Calculated properties

At the HSE06 hybrid DFT level, F6 K1 Na1 Ti1 (P312, No. 149) (under biaxial strain of +3% in the (10-10) plane, other dimensions fixed) shows a calculated band gap of 7.24 eV.
According to PBE0, Cd3 S2 Sb3 Sc3 Se1 (Cm, No. 8) has a calculated band gap of 1.89 eV.
According to HISS+SOC, ZnTe (R3m) has a calculated band gap of 2.32 eV. In experiments on ZnTe (F-43m), the band gap is 2.26 eV (bulk).
According to M06-HF, Al1 N3 Sc2 (C2/m, No. 12) has a calculated band gap of 6.95 eV.
According to HSE06 hybrid DFT, P1 Rb3 Se4 (I-43m, No. 217) has a calculated band gap of 2.94 eV.
According to HSE12, In2GaAs2Sb (P3m1) has a calculated band gap of 0.00 eV.
According to DD-RSH-CAM, hexagonal zinc monoselenide has a calculated band gap of 2.90 eV. As measured, it has a band gap of 2.8 eV (wurtzite).
According to r2SCAN+D4, Cu1 La2 Li1 O2 S2 (P-4m2, No. 115) ((100) plane strained biaxially by -1.6%) has a calculated band gap of 2.36 eV.
According to DD-RSH-CAM, BaTe (barium monotelluride) (Pm-3m, No. 221) ((001) plane strained biaxially by -1.5%) has a calculated band gap of 1.42 eV.
According to M06-2X, Li2Be2PBi (P4mm) has a calculated band gap of 2.83 eV.
According to M05, CaBi2S4 (R-3m) has a calculated band gap of 2.89 eV.
According to ωB97X, Al2 As1 In1 P2 (P3m1, No. 156) has a calculated band gap of 6.51 eV.
At the SCAN0 level, NaCaLaBr6 (P3) (-2.25% biaxial strain in the (11-20) plane, other dimensions held) shows a calculated band gap of 5.98 eV.
According to r2SCAN meta-GGA, C4 Cu1 Ga1 N4 (P-43m, No. 215) (-0.75% axial strain in the [111] direction) has a calculated band gap of 3.34 eV.
At the GW (G₀W₀@HSE06) level, Cd1 F6 Ga1 In1 (P312, No. 149) ((0001) plane strained biaxially by +3.6%) shows a calculated band gap of 5.63 eV.
According to BEEF-vdW, Au2 Cu1 Y1 (I4/mmm, No. 139) (in the YPtAu₂ lattice) has a calculated band gap of 0.00 eV.
According to revTPSS, P2 Pt1 Si1 (P-4m2, No. 115) (in the NiSiP₂ lattice) has a calculated band gap of 0.00 eV.
According to HSE06 hybrid DFT, In1 Pt1 Ti1 Zn1 (F-43m, No. 216) has a calculated band gap of 0.00 eV.
According to DFT-LDA, Cl4 La4 S1 Se3 (Pm, No. 6) ((001) plane strained biaxially by +2.4%) has a calculated band gap of 1.21 eV.
According to GLLB-SC, M'-YTaO4 (P2/c) (-2% biaxial strain in the (100) plane) has a calculated band gap of 6.69 eV. Experiment gives unstrained YTaO4 (P2/c) a band gap of 5.1 eV (powder, absorption edge and luminescence excitation).
At the HSE12 level, Ag1 Cl6 Cs2 Ir1 (Fm-3m, No. 225) shows a calculated band gap of 2.70 eV.
According to HISS, C4 Si1 Ti1 W2 (P3m1, No. 156) ((0001) plane strained biaxially by -1%) has a calculated band gap of 0.00 eV.
According to LDA (VWN), In1 S2 Sc1 (R3m, No. 160) has a calculated band gap of 0.17 eV.
At the HSE06 hybrid DFT level, Ca1 Te6 Zn5 (P3m1, No. 156) shows a calculated band gap of 2.04 eV.
According to HSE06 hybrid DFT, Ag1 Au1 In2 Zr8 (C2/m, No. 12) ((001) plane strained biaxially by +2%) has a calculated band gap of 0.00 eV.
At the HSE12 level, Ge1 Mn1 Rh1 Ru1 (F-43m, No. 216) shows a calculated band gap of 0.00 eV.
At the HSE06 hybrid DFT level, rhombohedral perovskite lanthanum gallium oxide ((0001) plane strained biaxially by +1.2%) shows a calculated band gap of 5.24 eV. In the lab, unstrained LaGaO3 (orthorhombic perovskite, Pnma) shows a band gap of 4.4 eV.
At the HLE17 level, As4 Ga4 P1 Sb1 (R3m, No. 160) (pressure: 2 GPa) shows a calculated band gap of 0.00 eV.
According to HSE06 hybrid DFT, In2Al2PAs3 (R3m) (+3.38% shear strain between [1-100] and [11-20]) has a calculated band gap of 1.37 eV.
At the r2SCAN+SOC level, In1 Lu1 (P4/mmm, No. 123) shows a calculated band gap of 0.00 eV.
At the HLE17 level, Ga2 S2 Se1 (Cm, No. 8) shows a calculated band gap of 1.24 eV.
At the r2SCAN meta-GGA level, Mg1 Se2 Te1 Zn2 (P3m1, No. 156) shows a calculated band gap of 1.00 eV.